[Boltzmann equation in r²SCAN] spinel cadmium iron oxide, temperature: 300 (remark: without scattering by spins): mean lattice thermal conductivity at 300 K by the Boltzmann equation in r2SCAN = 7.25 W/(m K), lattice thermal conductivity in its worst direction at 300 K by the Boltzmann equation in r2SCAN = 7.25 W/(m K), ratio of the best direction's lattice thermal conductivity to the worst's at 300 K by the Boltzmann equation in r2SCAN = 1.00
[Boltzmann equation in r²SCAN, with Mg's mass set to 112.4] AlGaMgTe4 [I-4], temperature: 300, mass of: Mg, mass: 112.4: share of the lattice thermal conductivity that is tunnelling between modes at 300 K by the Boltzmann equation in r2SCAN, with one element's mass changed = 1.02 %, share of the heat-carrying phonons' scattering that is by four-phonon collisions at 300 K by the Boltzmann equation in r2SCAN, with one element's mass changed = 8.1 %, free path beyond which half of the heat is carried at 300 K by the Boltzmann equation in r2SCAN, with one element's mass changed = 93.5 nm, lattice thermal conductivity along a at 300 K by the Boltzmann equation in r2SCAN, with one element's mass changed = 3.64 W/(m K), lattice thermal conductivity along b at 300 K by the Boltzmann equation in r2SCAN, with one element's mass changed = 3.64 W/(m K), lattice thermal conductivity along c at 300 K by the Boltzmann equation in r2SCAN, with one element's mass changed = 4.49 W/(m K)
[HSE06 with independent particles] B2CrO6Y [R-3]: Abbe number on HSE06's bands = 47.7, electronic permittivity by independent particles on HSE06's bands = 3.30, absorption coefficient at 193 nm on HSE06's bands = 9.30 per μm
[r2SCAN] Ba3CrN3 [P63/m]: bulk modulus = 34 GPa
[r²SCAN+U] CrTaO4 (chromium(III) tantalate) [C2/m]: shear modulus = 78 GPa, Young's modulus = 205 GPa [lab value: CrTaO4 (alloy, P42/mnm): shear modulus 107 GPa, Young's modulus 268 GPa]
[r²SCAN+rVV10] GeSb3Te6 [P21/m]: net moment = 0.0 μB per atom
[r²SCAN+rVV10] AlCDyO [R-3m] (remark: 4f moments left out): net moment = 0.0 μB per atom
[HSE06] Sr3Ge2O7 [I4/mmm]: energy of formation = -2.4 eV per atom
[HSE06 with spin-orbit coupling where it matters, averaged at 300 K, over all directions] AgIn2PSe2 [I-4m2], carriers: holes: mean hole mass in HSE06 = 0.60 mₑ
[r2SCAN] monteponite (cadmium monoxide): calculated least direct gap = 1.46 eV [lab value: smallest direct gap 2.29 eV (polycrystal, optical, degenerate n-type, annealed at 1000 C, Burstein-shifted, photocurrent spectroscopy)]
[r2SCAN] YZrSn [P4/nmm]: spin polarisation of the current, negative for the minority spin = 3 %, lowest plasma frequency of any direction = 1.42 eV, highest plasma frequency of any direction = 3.06 eV, resistivity times mean free path = 25.8 10⁻¹⁶ Ω m², resistivity times mean free path, along the best axis = 19.5 10⁻¹⁶ Ω m², resistivity times mean free path, along the worst axis = 72.4 10⁻¹⁶ Ω m²
[r²SCAN+U] Al2Fe2O9Sb2 [Pbam]: bulk modulus = 105 GPa
[r²SCAN+rVV10] BrLa5Te4 [R-3m]: shear modulus = 23 GPa, Young's modulus = 61 GPa
[HSE06] Sr2CaO3 [P-3m1]: calculated band gap = 4.9 eV
[r2SCAN] Ga4Ni3Rh [P4/mmm], (104) face, spin polarisation off: work function = 4.9 eV
[HSE06] Ga2GeTe [I-42d]: net moment = 0.0 μB per atom
[derived from AMSET without the carriers' screening of phonons (r²SCAN's bands fitted to HSE06's, with spin-orbit coupling), and from the phonons' Boltzmann equation (r²SCAN)] Sr3P2 (tristrontium diphosphide) [I-42d]: peak figure of merit with electrons at 600 K for the lattice scaled from 300 K = 0.1
[r²SCAN+rVV10] Li3Se8Sn4 [R-3m]: shear modulus = 27 GPa, Young's modulus = 65 GPa
[rev-vdW-DF2] BI3 (triiodoborane) [P63/m]: net moment = 0.0 μB per atom
[r²SCAN with spin-orbit coupling, by independent particles and with the shift to G0W0's gap] In2TeSe [R3m], gap: G0W0, wavelength: 589, thickness: 500: spread of the onset of absorption between polarisations with spin-orbit coupling = 0.64 eV, absorption coefficient at 589 nm with spin-orbit coupling = 3.51 per μm, limiting solar efficiency of a film 500 nm thick with spin-orbit coupling = 27.1 %, electronic permittivity by independent particles with spin-orbit coupling = 8.16
[r2SCAN] ScHf5N5 [C2/m]: density = 12.12 g/cm³, energy above competing phases = 32 meV/atom, cohesive energy = 7.25 eV/atom, states at Fermi level = 0.34 per eV per atom
[r2SCAN] ErInLu [P63/mmc]: density = 9.54 g/cm³, energy above competing phases = 3 meV/atom, states at Fermi level = 0.93 per eV per atom
[HSEsol] InNaTe4Zn2 [I-4]: energy of formation = -0.6 eV per atom
[Boltzmann equation in r²SCAN+rVV10] GaGeNSr2 [P21/m]: share of the lattice thermal conductivity that is tunnelling between modes in r2SCAN with dispersion forces at 300 K = 2.93 %, ratio of the best direction's lattice thermal conductivity to the worst's at 300 K by the Boltzmann equation in r2SCAN = 2.31, lattice thermal conductivity in its worst direction at 300 K by the Boltzmann equation in r2SCAN = 2.59 W/(m K), mean width of the phonons, as a share of their frequency, in r2SCAN with dispersion forces at 300 K = 1.7 %, mean lattice thermal conductivity at 300 K by the Boltzmann equation in r2SCAN = 4.21 W/(m K)